DFT results

Crystal  Space group  System  measured  Functional  Remark  Result
IrRuSi4  R-3m  at the lattice parameters of RuCoSi4  -  WC  -  electronic density of states near the Fermi level (within about 0.2 eV) 0.366 states/eV per atom
NbRuO4  Cmmm  under +0.75% shear between [100] and [010]  -  PBE  -  electronic density of states near the Fermi level (within about 0.2 eV) 0.569 states/eV per atom; spin polarization near the Fermi level -45.12 %; maximum local spin moment 0.802 μ_B; strain energy 0.050 meV/atom; shear stress 0.193 GPa
Ni5CoMn2  Pmmm  -  -  PBEsol  -  electronic density of states near the Fermi level (within about 0.2 eV) 1.202 states/eV per atom; spin polarization near the Fermi level 21.83 %; maximum local spin moment 2.858 μ_B
TaTiO4  I-4m2  uniaxial strain ∥ [100]: -1.5%  -  PBE  -  electronic density of states near the Fermi level (within about 0.2 eV) 0.618 states/eV per atom; spin polarization near the Fermi level 87.44 %; maximum local spin moment 0.667 μ_B; strain energy 0.010 meV/atom; σ (uniaxial, tension positive) -1.781 GPa
ZrGa  P-6m2  at the lattice parameters of HfZr  -  r²SCAN  -  electronic density of states near the Fermi level (within about 0.2 eV) 1.192 states/eV per atom; Fermi velocity averaged over the Fermi surface 3.458 10⁵ m/s
Cu3Se2  P-421m  +2% biaxial strain in the (001) plane, other dimensions held  -  PBE  -  electronic density of states near the Fermi level (within about 0.2 eV) 0.868 states/eV per atom; strain energy 6.585 meV/atom; ⟨σ∥⟩ (tension positive) 2.773 GPa
AlWTi  Fmm2  -2.4% strain along [010], no Poisson relaxation  -  PBEsol  -  electronic density of states near the Fermi level (within about 0.2 eV) 0.833 states/eV per atom; strain energy 9.429 meV/atom; σ (uniaxial, tension positive) -7.769 GPa
rock-salt scandium monosulphide  Fm-3m  -  -  revPBE  -  electronic density of states near the Fermi level (within about 0.2 eV) 0.542 states/eV per atom; Fermi velocity averaged over the Fermi surface 7.141 10⁵ m/s
PtCo  Pm-3m  -  PtCo (P4/mmm): ordered moment 1.7 μB (powder, for Co, neutron diffraction)  LDA  -  electronic density of states near the Fermi level (within about 0.2 eV) 1.893 states/eV per atom; spin polarization near the Fermi level -68.04 %; maximum local spin moment 1.761 μ_B
TiFeLa2S6  Fm-3m  6 GPa  -  PBE  doubtful  electronic density of states near the Fermi level (within about 0.2 eV) 0.202 states/eV per atom
MoW  Cmmm  (001) in-plane biaxial strain of -1.5%  -  revTPSS  -  electronic density of states near the Fermi level (within about 0.2 eV) 0.518 states/eV per atom; Fermi velocity averaged over the Fermi surface 7.952 10⁵ m/s; ⟨σ∥⟩ (tension positive) -8.523 GPa
Ga3Ag3Ca2  Pm  -  -  LDA  -  electronic density of states near the Fermi level (within about 0.2 eV) 0.481 states/eV per atom
RuMoN2  R-3m  at 6 GPa  -  r2SCAN+rVV10  -  electronic density of states near the Fermi level (within about 0.2 eV) 0.704 states/eV per atom; Fermi velocity averaged over the Fermi surface 4.547 10⁵ m/s
NbWO4  Cmmm  +3.6% biaxial strain in the (001) plane, other dimensions held  -  PBEsol  -  electronic density of states near the Fermi level (within about 0.2 eV) 0.516 states/eV per atom; strain energy 56.16 meV/atom; ⟨σ∥⟩ (tension positive) 20.61 GPa
Co3RhAl4  Im-3m  on the lattice of Ru3RhAl4  -  r²SCAN  -  electronic density of states near the Fermi level (within about 0.2 eV) 0.459 states/eV per atom; spin polarization near the Fermi level 28.54 %; maximum local spin moment 0.698 μ_B
B1 tantalum monocarbide  -  uniaxial strain ∥ [111]: -2%  -  LDA  -  electronic density of states near the Fermi level (within about 0.2 eV) 0.322 states/eV per atom; Fermi velocity averaged over the Fermi surface 9.281 10⁵ m/s
NbScH2  Pmmm  uniaxial strain ∥ [100]: +2.4%  -  PBE  -  electronic density of states near the Fermi level (within about 0.2 eV) 0.487 states/eV per atom; Fermi velocity averaged over the Fermi surface 3.059 10⁵ m/s; strain energy 4.075 meV/atom; σ (uniaxial, tension positive) 4.594 GPa
cobalt monoboride  Pnma  -  -  PBE  doubtful  electronic density of states near the Fermi level (within about 0.2 eV) 0.196 states/eV per atom
AlMn3  I4/mmm  +2% biaxial (001) strain at constant perpendicular cell length  -  PBE  -  electronic density of states near the Fermi level (within about 0.2 eV) 0.931 states/eV per atom; Fermi velocity averaged over the Fermi surface 2.577 10⁵ m/s; spin polarization near the Fermi level -50.98 %; maximum local spin moment 2.677 μ_B
LuInN2  P4/mmm  on the lattice of LaInN2  -  r²SCAN  -  electronic density of states near the Fermi level (within about 0.2 eV) 0.154 states/eV per atom; Fermi velocity averaged over the Fermi surface 2.388 10⁵ m/s
AlFeLa2O6  P4/mmm  -  -  LDA  -  electronic density of states near the Fermi level (within about 0.2 eV) 0.252 states/eV per atom; spin polarization near the Fermi level -58.35 %; maximum local spin moment 2.029 μ_B
Rh2ThSi2  I4/mmm  -  -  r2SCAN+rVV10  -  electronic density of states near the Fermi level (within about 0.2 eV) 0.486 states/eV per atom
HfTa2N3  P-3m1  -  -  r²SCAN  -  electronic density of states near the Fermi level (within about 0.2 eV) 0.355 states/eV per atom
WGeSi  Cm  -  -  PBEsol  -  electronic density of states near the Fermi level (within about 0.2 eV) 0.158 states/eV per atom
full-Heusler Pd2LiGe  -  -  -  rSCAN  -  electronic density of states near the Fermi level (within about 0.2 eV) 0.421 states/eV per atom; Fermi velocity averaged over the Fermi surface 7.625 10⁵ m/s
α′-FeCo  -  -  ordered moment 3 μB (CuZn type, for Fe, ordered state)  LDA  -  electronic density of states near the Fermi level (within about 0.2 eV) 0.954 states/eV per atom; Fermi velocity averaged over the Fermi surface 2.874 10⁵ m/s; spin polarization near the Fermi level -72.50 %; maximum local spin moment 2.594 μ_B
MoWGeSi3  Amm2  -  -  WC  -  electronic density of states near the Fermi level (within about 0.2 eV) 0.104 states/eV per atom
NbRuCuAl  Pmmm  +1.6% biaxial strain in the (001) plane  -  r²SCAN  -  electronic density of states near the Fermi level (within about 0.2 eV) 0.461 states/eV per atom; Fermi velocity averaged over the Fermi surface 5.344 10⁵ m/s; strain energy 9.295 meV/atom; ⟨σ∥⟩ (tension positive) 6.390 GPa
MoZrHf2N4  P3m1  -  -  PBEsol  -  electronic density of states near the Fermi level (within about 0.2 eV) 0.397 states/eV per atom
cubic Laves phase Al2Lu  -  +1.5% biaxial (001) strain at constant perpendicular cell length  -  revPBE  -  electronic density of states near the Fermi level (within about 0.2 eV) 0.578 states/eV per atom
In3Cu2  C2/m  -  -  r2SCAN+D3(BJ)  -  electronic density of states near the Fermi level (within about 0.2 eV) 0.335 states/eV per atom
rock-salt titanium mononitride  -  -  plasma energy 7 eV  PBE  -  electronic density of states near the Fermi level (within about 0.2 eV) 0.423 states/eV per atom; Fermi velocity averaged over the Fermi surface 7.051 10⁵ m/s; isotropically averaged Drude plasma energy 7.685 eV; orientation-averaged ρλ product 6.045 10⁻¹⁶ Ω m²